Simulation summary

| compound | space group | system | theory | remark | result | expt. |
|---|---|---|---|---|---|---|
| Fe3Ge | Fm-3m, cubic | - | DFT-PBEsol | - | DOS within ~0.2 eV of EF 0.762 states/eV per atom; mean Fermi velocity ⟨vF⟩ 2.707 10⁵ m/s; spin polarization ratio near the Fermi energy -18.74 %; largest single-site spin moment (m_max) 2.566 Bohr magnetons | Fe3Ge (Pm-3m): ordered moment = 2.2 μB (for Fe, by magnetisation measurements) |
| ZrCoC | P-62m | (10-10) surface, 5.1 Å film | DFT-r2SCAN | - | DOS within ~0.2 eV of EF 0.466 states/eV per atom; largest single-site spin moment (m_max) 1.664 Bohr magnetons | - |
| MnP-type RhSb | - | (001) facet, film thickness 6.3 Å | r²SCAN+SOC | - | DOS within ~0.2 eV of EF 0.386 states/eV per atom | - |
| Al3Nb2Pd | P63/mmc, hexagonal | (10-10) facet, film thickness 9.0 Å | mTASK | - | DOS within ~0.2 eV of EF 0.561 states/eV per atom | - |
| CSi4Sn | Imm2, orthorhombic | (100) facet, film thickness 5.4 Å | DFT-r2SCAN | - | DOS within ~0.2 eV of EF 0.328 states/eV per atom | - |
| Ag3Te | I4/mmm, tetragonal | (100) facet, film thickness 6.4 Å | DFT-HSE06 | - | DOS within ~0.2 eV of EF 0.150 states/eV per atom | - |
| GdGa2 | P6/mmm | - | DFT-HSE06 | - | DOS within ~0.2 eV of EF 0.323 states/eV per atom; spin polarization ratio near the Fermi energy -7.21 %; largest single-site spin moment (m_max) 7.186 Bohr magnetons | - |
| Cu4Si2Ti3 | P-62m, hexagonal | - | HISS | - | DOS within ~0.2 eV of EF 0.321 states/eV per atom | - |
| NV2Zn | R-3m, rhombohedral | (11-20) facet, film thickness 5.7 Å | SG4 | - | DOS within ~0.2 eV of EF 0.897 states/eV per atom | - |
| AuZn5 | P21/m | (001) surface, 11.3 Å film | DFT-HSE06 | doubtful | DOS within ~0.2 eV of EF 0.237 states/eV per atom | - |
| Mn4RhTa5 | P4/mmm, tetragonal | (110) facet, film thickness 8.5 Å | HSE12s | - | DOS within ~0.2 eV of EF 0.532 states/eV per atom | - |
| IrRuSi2Sr | I-4m2, tetragonal | (100) facet, film thickness 10.4 Å | DFT-r2SCAN | - | DOS within ~0.2 eV of EF 0.494 states/eV per atom | - |
| CuNb2Se6 | C2/m | sheet, 1 layer | rVV10 | - | DOS within ~0.2 eV of EF 0.399 states/eV per atom | - |
| Pd11V | Cmmm, orthorhombic | (010) facet, film thickness 17.4 Å | DFT-PBEsol | - | DOS within ~0.2 eV of EF 1.263 states/eV per atom | - |
| Ag8Cu | P-1 | (001) surface, 6.1 Å film | DFT-HSE06 | - | DOS within ~0.2 eV of EF 0.271 states/eV per atom | - |
| AgSr2Zn | P4/mmm, tetragonal | (110) facet, film thickness 8.2 Å | r²SCAN+SOC | doubtful | DOS within ~0.2 eV of EF 0.761 states/eV per atom | - |